Calculated properties

1. W<sub>3</sub>MoO<sub>12</sub> (I4mm), ε_[001] = +0.8%, uniaxial: PET-OMat-S (machine-learned potential) average volume per atom 14 Å^3/atom
2. Y3Au3Sb4 (I-43d), -2.4% biaxial strain in the (001) plane: DFT-r2SCAN average volume per atom 24 Å^3/atom; vs experimental value: unstrained Y3Au3Sb4 (I-43d): volume = 23.66 Å³/atom (diffraction)
3. AuCu3Sn4 (C2/m): MACE-MPA-0 (machine-learned potential) average volume per atom 21 Å^3/atom
4. W4S3Se5 (P3m1), +1% biaxial strain in the (0001) plane: GFN1-xTB (tight binding) average volume per atom 18 Å^3/atom
5. In<sub>3</sub>AlSbP<sub>3</sub> (Pmm2): PET-MAD-S 1.6 (machine-learned potential) average volume per atom 26 Å^3/atom
6. MgAlB<sub>2</sub>C<sub>2</sub> (Pmm2): DFT-PBEsol average volume per atom 11 Å^3/atom
7. Ti6TaVC4 (Cm), at 3 GPa: SevenNet-0 (machine-learned potential) average volume per atom 13 Å^3/atom
8. 3R-copper indium oxide: DFT (LDA) average volume per atom 13 Å^3/atom; vs experimental value: volume = 13.60 Å³/atom (diffraction)
9. TaVNb2O10 (Cm), at 2.5 GPa: DFT-r2SCAN average volume per atom 13 Å^3/atom
10. tin antimonide (F-43m): SevenNet-0 (machine-learned potential) average volume per atom 39 Å^3/atom; vs experimental value: SnSb (Fm-3m): volume = 28.79 Å³/atom (diffraction)
11. α-quartz germanium oxide (P3<sub>1</sub>21): DFT-PBEsol average volume per atom 14 Å^3/atom; vs experimental value: volume = 13.53 Å³/atom (diffraction)
12. ZrAu<sub>2</sub> (I4/mmm): DFT-PBEsol average volume per atom 18 Å^3/atom
13. LaYS3 (P3m1), +1% uniaxial strain along [11-20]: DFT (LDA) average volume per atom 24 Å^3/atom
14. MgLi (R-3m): SevenNet-l3i5 (machine-learned potential) average volume per atom 21 Å^3/atom
15. Fe<sub>3</sub>Co<sub>5</sub>B<sub>4</sub> (Amm2): PET-OMat-S (machine-learned potential) average volume per atom 9 Å^3/atom
16. ZrNiSi<sub>2</sub> (Pmn2<sub>1</sub>), (100) biaxial strain, ε = +1.5%: SevenNet-0 (machine-learned potential) average volume per atom 15 Å^3/atom
17. HfZrS<sub>2</sub>Se<sub>2</sub> (Pm), ε_[010] = +2.4%, uniaxial: PET-OMat-S+D3(BJ) (machine-learned potential) average volume per atom 23 Å^3/atom
18. AgPd<sub>6</sub>AuSn<sub>4</sub> (C2/m): PET-OMAD-S (machine-learned potential) average volume per atom 17 Å^3/atom
19. InSbSe<sub>2</sub>Te (R3m): PBE+D3(BJ) average volume per atom 27 Å^3/atom
20. PbGe<sub>2</sub>Se<sub>3</sub> (P-3m1): DFT-PBE average volume per atom 25 Å^3/atom
21. AlInGa2O6 (R3): MACE-MPA-0 (machine-learned potential) average volume per atom 10 Å^3/atom
22. Fe4Co3Pt (Cmmm), +1% uniaxial strain along [010]: DFT-PBEsol average volume per atom 12 Å^3/atom
23. hexagonal-diamond Ge (P63/mmc), +1.2% biaxial strain in the (0001) plane: Tersoff (force field) average volume per atom 23 Å^3/atom; vs experimental value: unstrained Ge (Fd-3m): volume = 22.64 Å³/atom (298 K, diffraction)
24. HgZnSTe (P3m1), +1.5% biaxial strain in the (0001) plane: PET-OMat-S (machine-learned potential) average volume per atom 29 Å^3/atom
25. MgZnO<sub>2</sub> (P3m1), (0001) biaxial strain, ε = +1.5%: rigid-ion Morse (force field) average volume per atom 12 Å^3/atom
26. In<sub>3</sub>Ga<sub>3</sub>NAs<sub>5</sub> (Pm), ε_[001] = -1.6%, uniaxial: DFT (LDA) average volume per atom 22 Å^3/atom
27. TiMo (Cmmm): DFT-r2SCAN average volume per atom 16 Å^3/atom
28. BaLaZn2Ge2 (P-6m2): DFT-PBE average volume per atom 26 Å^3/atom
29. SiGe (P3m1): Tersoff (force field) average volume per atom 21 Å^3/atom
30. alpha-Ti (P63/mmc): PET-OMat-S (machine-learned potential) average volume per atom 17 Å^3/atom; vs experimental value: volume = 17.66 Å³/atom (diffraction)
31. Cd<sub>5</sub>S<sub>2</sub>Se<sub>2</sub>Te (I-4m2): DFT-PBE average volume per atom 29 Å^3/atom
32. Ga<sub>2</sub>Pb (Fd-3m): DFT-PBE average volume per atom 23 Å^3/atom